Relaxed structures from a DFT study of Pt on Mg's site in MgAl2O4 (Fd-3m)

They can include metastable forms and reference structures, such as a clean host or a free molecule. Learned potentials proposed many of the starting structures, and made any amorphous part.

A periodic cell (Al52Mg25O104Pt, charge -2), relaxed in r2SCAN:
182
Lattice="12.1271 4.0424 0 4.0424 0 12.1271 0 -12.1271 4.0424" pbc="T T T"
Mg 9.089 1.039 1.002
O 10.034 -2.152 1.944
O 1.919 -2.123 1.908
O 4.171 0.119 1.926
O 12.244 0.133 1.917
Al 2.031 -4.006 2.007
Al 8.112 -2.018 2.035
Al 6.071 0 2.019
Al 12.126 2.063 2.02
O 3.946 -4.134 2.11
O 6.201 -1.908 2.136
O 7.996 -0.111 2.136
O 10.18 2.096 2.173
Mg 7.069 -5.053 3.011
Mg 3.002 -0.968 3.003
Mg 11.137 -0.987 3.044
O 11.65 -6.744 3.564
O 6.124 -8.202 3.942
O 3.974 -5.881 3.926
O 2.153 -4.097 3.922
O 8.014 -1.915 3.946
O 6.203 -0.108 3.935
Al 10.017 -6.165 4.011
O 10.304 -4.254 3.977
Al 4.07 -4.005 4.013
Al 6.089 -2.01 4.037
Al 8.109 0.003 4.048
O 12.012 2.125 3.962
Al 7.996 -8.119 4.091
Al 2.057 -5.967 4.07
O 5.977 -3.909 4.136
O 4.166 -2.104 4.122
Al 10.114 2.027 4.055
O 4.16 -10.214 4.169
O 9.795 -8.118 4.218
O 2.055 -7.773 4.217
O 8.134 -6.187 4.153
Al 12.263 -4.055 4.168
O 12.266 -2.087 4.173
O 1.915 0.129 4.162
O 10.009 0.114 4.174
O 8.193 1.91 4.17
Pt 0.849 -10.334 4.892
Mg 9.167 -3.059 5.049
Mg 5.042 -7.038 5.05
Mg 5.082 1.01 5.056
Mg 13.147 1.031 5.054
O 9.926 -6.214 5.946
O 4.174 -3.911 5.927
O 5.971 -2.12 5.932
O 5.96 -10.221 5.969
O 8.101 -7.97 6.006
O 1.964 -6.037 5.997
Al 4.043 -2.022 6.026
Al 2.015 -0.003 6.05
O 8.207 0.119 5.957
O 9.993 1.922 5.968
Al 4.068 -10.085 6.084
Al 10.077 -8.112 6.082
Al 2.081 -7.975 6.122
Al 8.063 -6.075 6.074
Al 6.081 -4.023 6.057
O 12.309 -3.73 6.089
Al 12.173 -1.925 6.095
O 3.939 -0.119 6.131
Al 10.11 0.02 6.082
O 11.943 -8.245 6.222
O 3.995 -8.136 6.232
O 6.162 -5.922 6.184
O 7.988 -4.144 6.161
O 2.134 -1.907 6.165
O 10.239 -1.876 6.175
O 12.025 -0.051 6.201
O 2.238 -9.882 6.284
Mg 11.235 -5.127 6.909
Mg 7.043 -9.103 7.122
Mg 3.083 -4.972 7.125
Mg 7.128 -1.046 7.053
O 3.948 -1.946 7.909
O 3.972 -9.968 8.019
O 10.181 -8.201 8.011
O 2.181 -8.134 8.044
O 7.968 -5.934 7.984
O 6.191 -4.122 7.972
O 12.041 -1.832 8.017
O 10.223 -0.087 7.986
Al 4.095 -0.041 8.003
Al 2.036 -10.077 8.116
Al 4.069 -8.055 8.123
Al 12.121 -8.069 8.052
Al 6.072 -6.028 8.104
Al 8.133 -4.043 8.069
Al 10.148 -2.028 8.077
Al 12.133 0.047 8.121
O 6.012 0.104 8.101
Al 14.171 2.051 8.11
O 5.967 -7.938 8.232
O 12.25 -6.154 8.219
O 4.174 -6.129 8.231
O 10.061 -3.959 8.152
O 8.249 -2.147 8.182
O 14.052 0.157 8.233
O 12.247 1.947 8.218
Mg 9.09 -7.052 9.1
Mg 5.051 -3.009 9.096
Mg 13.139 -2.993 9.111
Mg 9.087 1.026 9.089
O 4.226 -0.042 9.799
O 12.234 -7.97 9.998
O 4.168 -7.941 10.029
O 14.046 -6.169 10.012
O 5.968 -6.139 10.021
O 8.243 -3.947 9.98
O 10.039 -2.146 9.986
O 12.252 0.149 10.028
O 14.068 1.977 10.039
Al 8.09 -10.089 10.109
Al 6.074 -8.054 10.129
Al 12.131 -6.063 10.102
Al 4.054 -6.035 10.136
Al 10.144 -4.051 10.079
Al 8.121 -2.032 10.104
Al 6.092 -0.038 10.077
Al 14.167 0.058 10.143
Al 12.14 2.055 10.135
O 6.185 -9.97 10.204
O 7.977 -8.171 10.231
O 10.223 -5.951 10.224
O 3.944 -4.131 10.235
O 12.045 -4.147 10.232
O 6.234 -1.958 10.174
O 14.27 -1.88 10.239
O 8.019 -0.134 10.183
O 10.2 2.131 10.213
Mg 3.033 -9.082 11.116
Mg 11.112 -9.084 11.12
Mg 7.095 -5.018 11.125
Mg 11.126 -1.001 11.122
Mg 15.259 3.266 11.219
O 6.227 -0.172 11.941
O 7.983 -9.983 12.004
O 6.164 -8.189 12.027
O 14.27 -8.197 11.986
O 12.007 -5.956 12.011
O 10.236 -4.151 12.02
O 8.017 -1.935 12.005
O 14.267 -0.099 12.045
O 11.946 2.104 12.031
Al 6.078 -10.122 12.106
Al 10.1 -6.06 12.131
O 3.949 -5.94 12.05
Al 4.051 -4.006 12.143
Al 12.149 -4.043 12.141
Al 6.069 -1.988 12.118
Al 14.168 -2.009 12.144
Al 8.053 -0.003 12.127
Al 10.07 2.002 12.121
O 4.161 -10.238 12.178
Al 8.067 -8.082 12.153
O 9.979 -7.973 12.247
O 8.189 -6.168 12.247
O 5.959 -3.91 12.233
O 14.065 -3.908 12.245
O 4.152 -2.116 12.234
O 9.988 0.097 12.243
O 12.257 -2.12 12.252
Mg 13.095 -7.124 13.101
Mg 9.124 -3.022 13.136
Mg 5.052 -7.092 13.191
O 5.954 -10.266 13.968
O 9.979 -6.179 14.04
Al 4.019 -10.212 14.06
O 8.143 -7.991 14.067
O 14.144 -5.922 14.138
O 12.25 -3.914 14.055
Al 10.061 -8.098 14.161
Al 8.07 -6.063 14.159
Al 14.184 -4.078 14.173
O 3.989 -8.297 14.337
O 11.97 -8.191 14.271
O 6.171 -5.909 14.261
Mg 6.913 -9.169 15.269

A periodic cell (Al52Mg25O104Pt, charge -1, atomic moments summing to 0.9 μB), relaxed in r2SCAN:
182
Lattice="12.1271 4.0424 0 4.0424 0 12.1271 0 -12.1271 4.0424" pbc="T T T"
Al 6.082 2.021 0.003
Mg 9.084 1 1.005
O 1.926 -2.177 1.913
O 9.979 -2.113 1.892
O 4.198 0.096 1.912
O 12.235 0.099 1.905
Al 2.018 -4.055 2.03
Al 8.076 -2.019 2.018
Al 6.08 0.003 2.034
Al 12.126 2.033 2.023
O 3.937 -4.169 2.135
O 6.176 -1.913 2.136
O 7.977 -0.113 2.14
O 10.183 2.097 2.138
Mg 7.056 -5.043 3.023
Mg 3.003 -0.985 2.987
Mg 11.091 -0.99 3.022
O 6.177 -8.197 3.936
O 3.935 -5.945 3.941
O 2.135 -4.15 3.94
O 10.125 -4.057 3.898
O 7.959 -1.904 3.936
O 6.175 -0.107 3.941
Al 8.08 -8.081 4.046
O 11.819 -5.731 3.958
Al 4.038 -4.032 4.039
Al 12.076 -3.938 4.043
Al 6.052 -2.013 4.042
Al 10.1 2.016 4.044
O 12.001 2.092 3.961
O 4.212 -10.241 4.147
Al 2.023 -6.046 4.053
Al 10.027 -6.013 4.053
O 4.14 -2.116 4.143
Al 8.081 -0.002 4.054
O 1.887 -7.913 4.154
O 9.969 -7.946 4.15
O 8.152 -6.162 4.155
O 5.945 -3.924 4.152
O 12.223 -2.072 4.161
O 1.912 0.101 4.161
O 9.982 0.103 4.169
O 8.182 1.903 4.165
Pt 1.132 -10.997 4.562
Mg 5.053 -7.075 5.046
Mg 9.063 -2.996 5.083
Mg 5.046 1.008 5.05
Mg 13.144 1.009 5.063
O 5.974 -10.218 5.959
O 8.18 -7.976 5.953
O 9.944 -6.16 5.961
O 1.911 -6.148 5.965
O 4.147 -3.922 5.954
O 12.223 -3.878 5.96
O 5.948 -2.127 5.953
O 8.188 0.105 5.966
O 9.986 1.907 5.966
Al 4.048 -10.113 6.052
Al 2.013 -8.076 6.057
Al 10.116 -8.087 6.069
Al 8.064 -6.071 6.073
Al 6.054 -4.039 6.066
Al 4.037 -2.012 6.059
Al 12.132 -1.994 6.08
Al 10.103 0.008 6.076
Al 14.145 4.042 6.058
O 2.172 -9.951 6.203
O 11.943 -8.269 6.248
O 3.943 -8.182 6.171
O 6.158 -5.949 6.175
O 7.957 -4.151 6.174
O 2.133 -1.91 6.184
O 10.217 -1.895 6.183
O 3.931 -0.108 6.176
O 12.019 -0.094 6.192
Mg 11.151 -5.09 7.024
Mg 7.078 -9.095 7.084
Mg 3.035 -5.042 7.082
Mg 7.076 -1.022 7.081
O 3.94 -9.994 7.977
O 2.132 -8.186 7.979
O 10.177 -8.214 8.004
O 7.957 -5.96 7.977
O 6.167 -4.151 7.974
O 3.935 -1.905 7.978
O 12.026 -1.895 7.987
O 10.22 -0.105 7.985
Al 2.011 -10.119 8.068
Al 4.036 -8.088 8.077
Al 12.116 -8.1 8.067
Al 6.053 -6.06 8.085
Al 8.094 -4.056 8.073
Al 10.119 -2.032 8.079
Al 4.043 0.007 8.087
Al 12.129 0.014 8.095
Al 14.156 2.034 8.097
O 5.95 -7.971 8.195
O 4.148 -6.17 8.196
O 12.232 -6.181 8.201
O 10.015 -3.956 8.169
O 8.21 -2.149 8.182
O 5.951 0.097 8.184
O 14.046 0.125 8.204
O 12.245 1.925 8.204
Mg 9.082 -7.075 9.098
Mg 5.05 -3.032 9.095
Mg 13.134 -3.036 9.093
Mg 9.101 1.029 9.088
O 4.147 -7.972 9.992
O 12.236 -7.985 9.997
O 5.948 -6.171 9.994
O 14.037 -6.177 9.994
O 8.21 -3.962 9.971
O 10.021 -2.157 9.972
O 4.169 0.129 10.005
O 12.248 0.124 10
O 14.058 1.935 10.014
Al 8.081 -10.104 10.106
Al 6.059 -8.081 10.101
Al 4.036 -6.064 10.103
Al 12.127 -6.08 10.098
Al 10.116 -4.066 10.086
Al 8.11 -2.049 10.093
Al 6.104 -0.008 10.099
Al 14.156 0.015 10.11
Al 12.14 2.037 10.112
O 6.165 -9.996 10.208
O 7.966 -8.193 10.22
O 10.214 -5.972 10.217
O 3.934 -4.156 10.214
O 12.02 -4.167 10.211
O 6.203 -1.941 10.195
O 14.251 -1.906 10.21
O 8.022 -0.134 10.188
O 10.23 2.127 10.216
Mg 3.021 -9.091 11.109
Mg 11.112 -9.097 11.116
Mg 7.093 -5.07 11.106
Mg 11.128 -1.024 11.09
Mg 15.195 3.072 11.172
O 7.97 -9.999 12.004
O 6.162 -8.189 12.002
O 14.261 -8.19 12.02
O 3.924 -5.956 12.01
O 12.014 -5.968 12.013
O 10.219 -4.178 12.006
O 8.069 -2.001 11.978
O 6.392 -0.308 12.024
O 14.254 -0.111 12.012
O 12.024 2.136 12.017
Al 6.054 -10.107 12.103
Al 8.068 -8.099 12.145
Al 10.103 -6.082 12.129
Al 12.12 -4.051 12.116
Al 4.041 -4.048 12.129
Al 6.111 -2.101 12.13
Al 14.139 -2.019 12.117
Al 8.184 -0.051 12.122
O 4.135 -10.214 12.227
O 9.982 -7.99 12.248
O 8.188 -6.191 12.248
O 5.964 -3.975 12.234
O 14.026 -3.927 12.226
O 4.177 -2.159 12.229
O 12.227 -2.134 12.225
O 10.051 0.096 12.24
Mg 5.061 -7.063 13.129
Mg 13.135 -7.077 13.139
Mg 9.129 -3.072 13.156
O 5.965 -10.203 13.953
O 9.985 -6.187 14.043
O 12.211 -3.927 14.018
Al 4.035 -10.066 14.147
O 8.163 -8.007 14.069
Al 14.125 -4.022 14.14
O 3.912 -8.15 14.238
Al 10.086 -8.099 14.16
Al 8.074 -6.088 14.163
O 14.232 -5.928 14.245
O 12.009 -8.187 14.26
O 6.169 -5.951 14.266
Mg 6.983 -9.184 15.247

A periodic cell (Al52Mg25O104Pt, charge +3, atomic moments summing to 0.9 μB), relaxed in r2SCAN with forces of up to 0.10 eV/Å left:
182
Lattice="12.1271 4.0424 0 4.0424 0 12.1271 0 -12.1271 4.0424" pbc="T T T"
Mg 9.114 1.006 1.015
O 1.939 -2.188 1.912
O 10.005 -2.136 1.914
O 4.22 0.084 1.917
O 12.248 0.078 1.912
Al 2.035 -4.084 2.043
Al 8.099 -2.028 2.031
Al 6.13 -0.011 2.035
Al 12.171 1.966 1.985
O 3.946 -4.165 2.144
O 6.201 -1.916 2.141
O 8.019 -0.113 2.143
O 10.277 2.188 2.077
Mg 7.029 -5.033 3.03
Mg 3.04 -1.016 3.001
Mg 11.095 -0.991 3.03
O 6.152 -8.205 3.943
O 2.145 -4.133 3.948
O 10.168 -4.097 3.938
O 7.993 -1.896 3.947
O 6.211 -0.102 3.929
O 12.064 2.196 3.862
O 3.936 -5.952 3.951
Al 8.115 0.008 4.046
Al 10.135 2.047 4.014
Al 8.045 -8.069 4.053
Al 2.03 -6.019 4.069
Al 9.952 -6.006 4.082
O 11.828 -5.757 4.139
Al 4.055 -4.03 4.053
Al 12.082 -3.88 4.081
Al 6.082 -2.009 4.053
O 1.92 0.11 4.137
O 8.229 1.939 4.133
O 4.214 -10.269 4.154
O 1.867 -7.918 4.171
O 9.947 -7.916 4.167
O 8.119 -6.15 4.175
O 5.954 -3.91 4.179
O 4.162 -2.107 4.155
O 12.229 -2.05 4.176
O 10.022 0.154 4.155
Pt 1.016 -11.113 4.505
Mg 5.038 1.017 4.942
Mg 5.052 -7.069 5.073
Mg 9.071 -2.996 5.109
Mg 13.156 1.055 5.051
O 10.014 1.956 5.939
O 5.989 -10.228 5.957
O 2.021 -10.107 5.979
Al 4.099 -10.145 6.017
O 12.132 -8.086 5.981
Al 1.98 -8.026 6.036
O 8.168 -7.96 5.964
Al 10.057 -8.04 6.035
O 1.912 -6.136 5.974
O 9.939 -6.143 5.974
O 4.153 -3.902 5.975
O 12.212 -3.867 5.974
O 5.956 -2.094 5.98
Al 4.056 -2.019 6.044
O 8.203 0.143 5.964
Al 8.115 2.034 6.029
O 3.876 -8.251 6.114
Al 8.034 -6.052 6.1
Al 6.057 -4.024 6.088
Al 12.13 -1.954 6.095
O 3.962 -0.066 6.138
Al 10.125 0.036 6.076
O 6.143 -5.943 6.198
O 7.956 -4.143 6.203
O 2.16 -1.873 6.2
O 10.221 -1.868 6.188
O 12.032 -0.053 6.189
Mg 7.078 -9.094 7.072
Mg 3.039 -5.03 7.088
Mg 11.114 -5.045 7.067
Mg 7.085 -0.981 7.102
O 3.862 -10.03 7.881
O 2.092 -8.259 7.902
O 10.28 -8.158 7.907
Al 4.052 0.011 7.943
Al 4.014 -8.107 8.048
O 7.95 -5.964 7.999
O 6.16 -4.152 7.999
O 12.029 -1.875 7.989
O 3.977 -1.836 8.015
O 10.226 -0.077 7.985
Al 1.989 -10.135 8.092
Al 12.162 -8.054 8.094
Al 6.038 -6.067 8.09
Al 8.082 -4.043 8.099
Al 10.116 -2.003 8.093
Al 12.144 0.035 8.098
Al 14.168 2.04 8.114
O 5.917 -8.003 8.17
O 4.121 -6.212 8.186
O 12.243 -6.177 8.186
O 9.996 -3.923 8.193
O 8.19 -2.111 8.215
O 14.068 0.144 8.207
O 12.27 1.951 8.211
O 5.917 0.167 8.344
Mg 9.104 -7.09 9.084
Mg 5.051 -3.038 9.121
Mg 13.137 -3.049 9.071
Mg 9.111 1.02 9.117
O 4.129 -8.033 9.974
O 12.256 -7.977 9.996
O 5.927 -6.211 9.994
O 14.057 -6.182 9.999
O 8.198 -3.942 9.999
O 10.014 -2.131 9.999
O 12.262 0.132 9.999
O 14.065 1.928 10.011
Al 2.02 -12.119 10.098
Al 6.043 -8.088 10.067
Al 4.019 -6.096 10.099
Al 12.124 -6.062 10.118
Al 10.117 -4.053 10.1
Al 8.126 -2.053 10.11
Al 14.16 -0.01 10.11
Al 12.144 2.036 10.115
O 6.149 -10.026 10.159
O 7.95 -8.211 10.219
O 10.219 -5.972 10.211
O 3.94 -4.182 10.219
O 12.029 -4.167 10.212
O 14.25 -1.934 10.211
Al 6.135 -0.059 10.179
O 10.235 2.13 10.227
O 6.184 -1.913 10.256
O 7.987 -0.111 10.256
O 4.254 0.211 10.678
Mg 11.133 -9.083 11.133
Mg 7.09 -5.103 11.088
Mg 11.177 -1.035 11.098
Mg 3.035 -9.118 11.153
Mg 15.073 2.948 11.276
Al 6.069 -10.107 11.967
O 7.922 -10.028 12.039
O 6.132 -8.258 12.036
O 3.926 -5.997 12.012
O 12.021 -5.973 12.018
O 10.223 -4.177 12.01
O 8.032 -1.963 12.011
O 14.271 -0.121 12.02
O 12.049 2.149 12.029
Al 8.078 -8.093 12.14
O 14.325 -8.141 12.058
Al 10.1 -6.081 12.125
Al 4.051 -4.101 12.127
Al 12.127 -4.057 12.13
Al 6.117 -2.183 12.148
Al 14.146 -2.04 12.125
Al 10.158 2.013 12.13
O 9.98 -7.998 12.243
O 8.179 -6.203 12.242
O 5.975 -4.018 12.241
O 4.203 -2.192 12.239
O 12.252 -2.155 12.244
O 6.372 -0.304 12.209
Al 8.252 -0.054 12.151
O 10.087 0.091 12.243
O 14.049 -3.964 12.261
O 4.208 -10.259 12.39
Mg 5.059 -7.071 13.16
Mg 13.129 -7.065 13.166
Mg 9.141 -3.068 13.164
O 8.184 -7.991 14.043
O 9.988 -6.186 14.036
O 12.231 -3.945 14.045
Al 3.987 -10.04 14.225
Al 10.107 -8.09 14.152
Al 8.09 -6.068 14.159
Al 14.119 -4.018 14.159
O 3.935 -8.19 14.31
O 12.013 -8.181 14.276
O 6.179 -5.966 14.286
O 14.261 -5.948 14.309
O 5.863 -10.309 14.729
Mg 7.171 -8.998 15.319

A periodic cell (Al52Mg25O104Pt, charge +2, atomic moments summing to 1.8 μB), relaxed in r2SCAN:
182
Lattice="12.1271 4.0424 0 4.0424 0 12.1271 0 -12.1271 4.0424" pbc="T T T"
Mg 9.107 1.014 1.008
O 10.016 -2.154 1.924
O 1.901 -2.132 1.927
O 4.21 0.093 1.927
O 12.23 0.102 1.923
Al 2.01 -4.054 2.029
Al 8.098 -2.034 2.027
Al 6.111 -0.029 2.021
Al 12.13 2.009 2.01
O 3.911 -4.163 2.14
O 6.19 -1.927 2.131
O 8.006 -0.124 2.133
O 10.233 2.162 2.119
Mg 7.044 -5.044 3.013
Mg 3.033 -0.993 3.03
Mg 11.118 -1.026 3.042
O 11.881 -6.144 3.729
O 6.16 -8.213 3.927
O 3.916 -5.968 3.946
O 10.246 -4.195 3.935
O 7.991 -1.922 3.936
O 6.196 -0.123 3.93
O 12.021 2.171 3.905
Al 8.055 -8.101 4.035
Al 2.037 -6.087 4.026
Al 9.989 -6.088 4.004
O 2.1 -4.187 3.953
Al 4.037 -4.047 4.045
Al 12.125 -4.043 3.973
Al 6.065 -2.033 4.041
Al 8.101 -0.009 4.039
Al 10.109 2.038 4.036
O 1.94 -8 4.125
O 9.954 -7.984 4.135
O 8.142 -6.175 4.14
O 4.139 -2.141 4.144
O 8.215 1.908 4.146
O 4.168 -10.221 4.184
O 5.942 -3.939 4.152
O 12.21 -2.204 4.229
O 1.916 0.1 4.19
O 10.023 0.118 4.157
Pt 1.03 -10.687 5.033
Mg 5.069 -7.077 5.047
Mg 9.104 -3.049 5.046
Mg 13.152 1.065 5.023
Mg 5.082 0.98 5.068
O 12.417 -4.635 5.771
O 8.17 -7.972 5.947
O 9.962 -6.181 5.918
O 4.135 -3.948 5.948
O 5.946 -2.138 5.946
O 8.209 0.108 5.948
O 10 1.929 5.946
O 6.018 -10.229 5.956
Al 10.061 -8.073 6.046
O 1.835 -6.245 5.981
Al 4.188 -10.133 6.1
Al 2.09 -8.085 6.068
Al 8.055 -6.06 6.065
Al 6.053 -4.041 6.064
Al 4.037 -2.037 6.054
Al 12.129 -1.82 6.062
Al 10.091 0.036 6.065
Al 14.145 4.023 6.09
O 3.944 -8.221 6.171
O 12.02 -8.146 6.163
O 6.161 -5.949 6.181
O 7.971 -4.148 6.173
O 2.13 -1.917 6.182
O 10.26 -1.924 6.154
O 3.933 -0.127 6.164
O 12.022 -0.027 6.169
O 2.332 -10.176 6.309
Mg 7.077 -1.021 7.05
Mg 7.094 -9.091 7.094
Mg 3.02 -5.06 7.075
Mg 11.07 -5.146 7.113
O 2.126 -8.233 7.949
O 12.03 -1.926 7.929
O 3.975 -9.989 8.011
O 10.223 -8.167 7.956
O 7.976 -5.944 7.974
O 6.168 -4.143 7.979
O 3.937 -1.93 7.964
O 10.222 -0.117 7.966
Al 4.05 -0.033 8.049
Al 4.065 -8.083 8.101
Al 12.131 -8.066 8.124
Al 6.061 -6.054 8.089
Al 8.074 -4.033 8.085
Al 10.103 -2.023 8.083
Al 12.124 0.032 8.11
Al 14.154 2.012 8.091
Al 2.053 -10.129 8.197
O 5.96 -7.968 8.19
O 4.14 -6.183 8.184
O 12.263 -6.179 8.225
O 10.002 -3.925 8.184
O 8.193 -2.115 8.199
O 5.967 0.106 8.171
O 14.027 0.101 8.191
O 12.237 1.918 8.205
Mg 9.088 -7.069 9.1
Mg 5.056 -3.02 9.11
Mg 13.143 -3.038 9.09
Mg 9.09 0.997 9.097
O 4.146 0.091 9.941
O 4.152 -7.971 9.992
O 12.231 -7.975 10.018
O 5.949 -6.171 9.992
O 14.038 -6.18 10.04
O 8.184 -3.907 10.001
O 9.99 -2.116 9.996
O 12.237 0.101 9.994
O 14.043 1.904 9.998
Al 8.092 -10.098 10.098
Al 6.07 -8.082 10.1
Al 4.042 -6.06 10.104
Al 12.113 -6.062 10.132
Al 10.099 -4.032 10.113
Al 8.074 -2.003 10.118
Al 6.042 0.019 10.064
Al 14.152 -0.003 10.109
Al 12.131 2.022 10.107
O 6.189 -9.997 10.198
O 7.977 -8.193 10.211
O 10.205 -5.94 10.212
O 3.935 -4.153 10.217
O 12.014 -4.145 10.216
O 14.258 -1.915 10.21
O 10.21 2.12 10.211
O 6.15 -1.864 10.263
O 7.936 -0.081 10.259
Mg 3.034 -9.078 11.111
Mg 11.11 -9.095 11.132
Mg 7.067 -5.05 11.112
Mg 11.134 -1.021 11.122
Mg 15.159 3.043 11.113
O 7.983 -10.001 12.012
O 6.174 -8.207 12.006
O 14.263 -8.207 12.02
O 3.931 -5.961 12.016
O 11.997 -5.943 12.022
O 10.201 -4.138 12.021
O 7.928 -1.865 12.047
O 14.26 -0.118 12.021
O 12.021 2.121 12.01
Al 6.083 -10.112 12.092
Al 8.086 -8.084 12.118
Al 10.087 -6.055 12.128
Al 4.034 -4.054 12.127
Al 12.118 -4.037 12.129
Al 14.149 -2.026 12.126
O 6.088 -0.016 12.107
Al 10.131 2.009 12.113
O 4.162 -10.23 12.174
O 9.989 -7.967 12.232
O 8.177 -6.171 12.236
O 5.947 -3.935 12.246
O 14.04 -3.934 12.233
O 4.144 -2.13 12.245
O 12.247 -2.135 12.246
Al 6.033 -2.039 12.159
Al 8.126 0.016 12.157
O 10.016 0.103 12.234
Mg 5.059 -7.085 13.115
Mg 13.107 -7.097 13.11
Mg 9.072 -3.024 13.148
O 5.93 -10.219 14.019
Al 4.012 -10.136 14.003
O 8.189 -7.979 14.028
O 9.977 -6.175 14.038
O 12.24 -3.939 14.044
Al 10.098 -8.09 14.137
Al 8.077 -6.072 14.143
Al 14.132 -4.051 14.125
O 3.941 -8.227 14.247
O 14.226 -5.952 14.211
O 12.002 -8.199 14.255
O 6.147 -5.969 14.27
Mg 7.11 -9.13 15.126

A periodic cell (Al52Mg25O104Pt, charge +1, atomic moments summing to 2.7 μB), relaxed in r2SCAN:
182
Lattice="12.1271 4.0424 0 4.0424 0 12.1271 0 -12.1271 4.0424" pbc="T T T"
Mg 9.091 1.004 1.007
O 1.906 -2.132 1.904
O 9.996 -2.133 1.911
O 4.151 0.114 1.904
O 12.239 0.093 1.909
Al 2.028 -4.054 2.025
Al 8.085 -2.024 2.021
Al 6.075 -0.006 2.025
Al 12.12 1.966 2.028
O 3.933 -4.152 2.13
O 6.174 -1.91 2.13
O 7.978 -0.113 2.134
O 10.211 2.125 2.133
Mg 7.064 -5.048 3.027
Mg 3.032 -1.011 3.032
Mg 11.107 -1.011 3.031
O 6.169 -8.198 3.932
O 3.932 -5.953 3.934
O 11.97 -5.905 3.884
O 2.131 -4.148 3.931
O 10.213 -4.149 3.929
O 7.974 -1.911 3.931
O 6.174 -0.109 3.93
O 12.015 2.126 3.935
Al 8.074 -8.089 4.036
Al 2.028 -6.052 4.039
Al 10.052 -6.057 4.035
Al 4.044 -4.041 4.042
Al 12.121 -3.987 4.035
Al 6.063 -2.022 4.042
Al 8.086 -0.002 4.045
Al 10.101 2.014 4.049
O 4.153 -10.222 4.156
O 1.907 -7.973 4.158
O 9.996 -7.969 4.157
O 8.177 -6.174 4.152
O 5.951 -3.931 4.152
O 4.152 -2.13 4.151
O 12.239 -2.114 4.154
O 1.905 0.115 4.152
O 9.997 0.11 4.153
O 8.196 1.911 4.153
Pt 1.011 -11.118 5.052
Mg 5.057 -7.069 5.051
Mg 9.091 -3.028 5.055
Mg 5.059 1.008 5.056
Mg 13.14 1.007 5.059
O 9.996 -6.18 5.947
O 12.244 -3.932 5.948
O 5.969 -10.218 5.952
O 8.179 -7.974 5.952
O 1.913 -6.156 5.954
O 4.152 -3.929 5.952
O 5.953 -2.131 5.952
O 8.195 0.109 5.954
O 9.998 1.912 5.956
Al 4.097 -10.101 6.069
Al 10.052 -8.093 6.07
Al 2.029 -8.029 6.071
Al 8.073 -6.058 6.068
Al 6.062 -4.04 6.063
Al 4.043 -2.022 6.062
Al 12.123 -2.009 6.07
Al 2.025 -0.007 6.075
Al 10.105 0.001 6.065
Al 8.087 2.021 6.063
O 2.179 -9.946 6.22
O 3.938 -8.191 6.177
O 11.968 -8.243 6.221
O 6.171 -5.951 6.175
O 7.976 -4.153 6.172
O 2.13 -1.911 6.173
O 10.218 -1.911 6.172
O 3.931 -0.109 6.169
O 12.016 -0.107 6.176
Mg 7.074 -9.097 7.084
Mg 11.117 -5.054 7.073
Mg 3.037 -5.042 7.08
Mg 7.08 -1.017 7.065
O 3.937 -9.995 7.978
O 2.134 -8.192 7.979
O 10.211 -8.198 7.979
O 7.976 -5.955 7.973
O 6.176 -4.153 7.973
O 3.935 -1.912 7.975
O 12.019 -1.911 7.974
O 10.217 -0.111 7.974
Al 2.029 -10.1 8.138
Al 4.05 -8.079 8.091
Al 12.119 -8.093 8.139
Al 6.063 -6.062 8.086
Al 8.087 -4.043 8.083
Al 10.107 -2.022 8.084
Al 4.039 -0.007 8.073
Al 12.128 0.002 8.087
Al 14.15 2.021 8.087
O 5.955 -7.974 8.194
O 4.152 -6.172 8.194
O 12.243 -6.18 8.194
O 9.998 -3.934 8.193
O 8.196 -2.132 8.193
O 5.954 0.11 8.177
O 14.04 0.113 8.197
O 12.24 1.912 8.198
Mg 9.091 -7.072 9.1
Mg 5.052 -3.037 9.09
Mg 13.136 -3.026 9.099
Mg 9.1 1.012 9.09
O 4.152 -7.975 9.995
O 12.237 -7.975 10.012
O 5.954 -6.174 9.996
O 14.037 -6.176 10.011
O 8.195 -3.934 9.994
O 9.998 -2.132 9.995
O 4.159 0.114 9.995
O 12.24 0.112 9.996
O 14.04 1.913 9.997
Al 6.065 -8.083 10.105
Al 4.043 -6.064 10.104
Al 12.12 -6.059 10.117
Al 10.107 -4.043 10.104
Al 8.092 -2.028 10.099
Al 6.073 -0.008 10.05
Al 14.149 0.001 10.106
Al 12.129 2.022 10.105
O 6.176 -9.994 10.212
O 7.974 -8.195 10.217
O 10.216 -5.955 10.215
O 3.934 -4.153 10.217
O 12.019 -4.153 10.215
O 6.177 -1.916 10.211
O 14.259 -1.91 10.216
O 7.981 -0.113 10.212
O 10.216 2.129 10.215
Mg 3.032 -9.087 11.116
Mg 11.112 -9.1 11.127
Mg 7.08 -5.062 11.112
Mg 11.126 -1.016 11.11
Mg 15.16 3.032 11.117
O 7.975 -9.997 12.017
O 6.172 -8.197 12.016
O 14.26 -8.194 12.021
O 3.93 -5.958 12.014
O 12.015 -5.952 12.019
O 10.216 -4.154 12.015
O 7.98 -1.917 12.014
O 6.222 -0.158 11.968
O 14.259 -0.111 12.018
O 12.021 2.133 12.017
Al 6.07 -10.101 12.115
Al 8.085 -8.085 12.127
Al 10.104 -6.065 12.128
Al 4.037 -4.055 12.121
Al 12.125 -4.041 12.128
Al 6.073 -2.077 12.118
Al 14.146 -2.023 12.126
Al 8.14 -0.009 12.12
Al 10.117 2.024 12.12
O 4.154 -10.218 12.222
O 9.995 -7.976 12.24
O 8.194 -6.176 12.239
O 5.954 -3.95 12.238
O 14.038 -3.933 12.237
O 4.159 -2.133 12.242
O 12.237 -2.132 12.237
O 10.014 0.11 12.236
Mg 5.056 -7.071 13.132
Mg 13.132 -7.076 13.135
Mg 9.101 -3.037 13.139
O 5.949 -10.222 14.038
O 8.193 -7.976 14.039
O 9.993 -6.176 14.039
O 12.235 -3.934 14.039
Al 4.036 -10.1 14.095
Al 10.104 -8.086 14.147
Al 8.086 -6.065 14.149
Al 14.142 -4.037 14.142
O 3.931 -8.191 14.254
O 12.017 -8.193 14.259
O 6.173 -5.957 14.26
O 14.255 -5.952 14.255
Mg 7.073 -9.096 15.159
